Calculated properties

Hf1 O8 Si1 Ti2 (P2/m) / SevenNet-l3i5 (machine-learned potential) / V/N 10.5 Å^3/atom
Mo1 Se2 Te2 W1 (P3m1) / PBE+D3(BJ) / frequency of the lowest Γ-point optical mode (negative values denote imaginary frequencies) 28.98 cm⁻¹
sodium nickel titanium oxide (Na2NiTiO4) (P2/m) / r²SCAN / net magnetic moment μ 0.25 μB/atom
BaPbTi2O6 (Amm2) / r2SCAN+rVV10 / V/N 12.6 Å^3/atom
Ag1 Cr2 Cu1 S8 Ti2 (Imm2), +1% uniaxial deformation along [100] / r²SCAN / net magnetic moment μ 0.43 μB/atom
intermetallic PtZn2 (Fm-3m) / MACE-MPA-0 (machine-learned potential) / isotropic aggregate V_P 3.411 km/s / v_t (polycrystal) 1.145 km/s / Debye characteristic temperature from elastic data 148.9 K
LiBSiO4 (I-4) / SevenNet-l3i5+D3(BJ) (machine-learned potential) / E_form -2.63 eV atom⁻¹
elpasolite K2NaAlF6 / r²SCAN / calculated VBM–CBM gap 8.19 eV
CoCu (P4/nmm) / r²SCAN (remark: doubtful: it includes the strain energy of another functional's geometry) / E_form 0.08 eV atom⁻¹
Ga1 In3 S2 Se2 (P3m1), (0001) in-plane biaxial strain of +4.5%, no out-of-plane cell relaxation / PET-MAD-S 1.6+D3(BJ) (machine-learned potential) / ΔE vs. the undeformed cell 32.07 meV/atom / average of the two in-plane principal stresses (tension taken as positive) 3.913 GPa
magnesium zinc oxide (MgZn5O6) (P3m1), at the lattice parameters of CdZn5O6 / DFT-LDA / calculated VBM–CBM gap 0.90 eV
strontium lead hafnium oxide (SrPbHf2O6) (P4/mmm) / MACE-MPA-0 (machine-learned potential) (remark: without LO-TO splitting) / highest phonon wavenumber at q = 0 (without LO–TO splitting) 769 cm⁻¹
Ge1 N4 Si2 (P21/m), -1% (001) biaxial strain / PET-OMAD-S (machine-learned potential) / ΔE vs. the undeformed cell 2.756 meV/atom / average of the two in-plane principal stresses (tension taken as positive) -4.064 GPa
aluminum indium nitride (AlInN2) (Pm), Pm site ordering, fraction of unlike pairs = 56% / GGA-PBE (remark: doubtful: the cells may differ in a second way, such as a distortion that only some of them made, so their differences needn't come from the stated change) / calculated VBM–CBM gap 1.19 eV [lab value: Al0.5In0.5N (alloy, wurtzite, P63mc): optical gap = 2.56 eV (film, sputtered on sapphire, degenerate n-type 10^20-10^21 cm-3, Burstein-Moss shifted)]
hafnium tantalum niobium carbide (HfTa4NbC6) (P3m1), -1.2% uniaxial deformation along [11-20] / PET-OMat-S (machine-learned potential) / ΔE vs. the undeformed cell 2.124 meV/atom / stress along the uniaxial loading direction (positive for tension) -4.998 GPa
TiSiO4 (P63mc), on the lattice of SnSiO4 / PBE0+D3(BJ)-ATM / calculated VBM–CBM gap 6.08 eV
Mo2 Se1 Te3 (P3m1), +1.5% uniaxial deformation along [11-20] / DFT-LDA / calculated VBM–CBM gap 0.42 eV
magnesium manganese telluride (MgMnTe2) (R3m) / GGA-PBE (remark: not the ground state) / crystallographic density D_x 4.177 g/cc / mean NN distance 2.761 Å / lattice parameter a 4.560 Å / c 22.15 Å / ⟨d_NN⟩ (Mg site, 4-fold coordination) 2.810 Å
magnesium zinc tin oxide (MgZnSn2O6) (R3) / GGA-PBEsol / electron band mass 0.24 m_0
WP2 (C2/m), -1.5% biaxial strain in the (001) plane / PET-OMat-S (machine-learned potential) / ΔE vs. the undeformed cell 6.205 meV/atom / average of the two in-plane principal stresses (tension taken as positive) -4.397 GPa
C1 Si3 (R3m), at a pressure of 10 GPa / GGA-PBEsol / mean density of states in a window of roughly ±0.2 eV centred on E_F 0.241 states/eV per atom / mean carrier speed at the Fermi energy 9.315 10⁵ m/s
intermetallic Au2PdSn3 (R-3c) / DFT-LDA / mean density of states in a window of roughly ±0.4 eV centred on E_F 0.343 states/eV per atom
HgAg3 (Pm-3m) / CHGNet 0.3.0 (machine-learned potential) / B_0 65 GPa
scandium vanadium silicide (ScVSi2) (Pmn21), +2% (001) biaxial strain / GGA-PBE / lattice parameter a 3.693 Å / b-axis lattice constant 6.889 Å / c 4.996 Å / crystallographic density D_x 3.973 g/cc / mean NN distance 2.509 Å / shortest Si–neighbor distance in the first coordination shell 2.423 Å
calcium nickel germanide (CaNi2Ge2) (I4/mmm) / GGA-PBEsol / crystallographic density D_x 6.241 g/cc / mean NN distance 2.494 Å / lattice parameter a 4.035 Å / c 9.895 Å / ⟨d_NN⟩ (Ge site, 5-fold coordination) 2.387 Å
pyrargyrite Ag3SbS3 / PW91 / hole effective mass m_h* harmonically averaged over directions 0.439 m_0
Li1 O3 P1 (R3m) / SevenNet-l3i5+D3(BJ) (machine-learned potential) / second-order elastic constant C11 49.32 GPa / second-order elastic constant C12 24.37 GPa / second-order elastic constant C13 -10.21 GPa / second-order elastic constant C33 22.36 GPa / second-order elastic constant C44 -4.54 GPa
tantalum tungsten silicide (TaWSi2) (Pmmm), at a pressure of 3 GPa / r2SCAN+rVV10 / V/N 14.6 Å^3/atom
copper indium tin oxide (CuInSnO4) (Pmc21), at a pressure of 5 GPa / r²SCAN / calculated VBM–CBM gap 0.00 eV
C2 Nb1 P1 (P63mc) / rev-vdW-DF2 / calculated VBM–CBM gap 0.00 eV
vanadium manganese aluminum boride (VMnAl2B2) (Amm2) / GGA-PBE / mean density of states in a window of roughly ±0.2 eV centred on E_F 0.429 states/eV per atom / spin polarization near the Fermi level 31.56 % / maximum local spin moment 0.830 μ_B
Cs2Pb2Cl3Br3 (P-4m2), +2% biaxial strain in the (001) plane / GGA-PBE / calculated lowest direct bandgap 1.959 eV [lab value: unstrained CsPbBr1.5Cl1.5 (alloy, Pnma): band gap = 2.72 eV]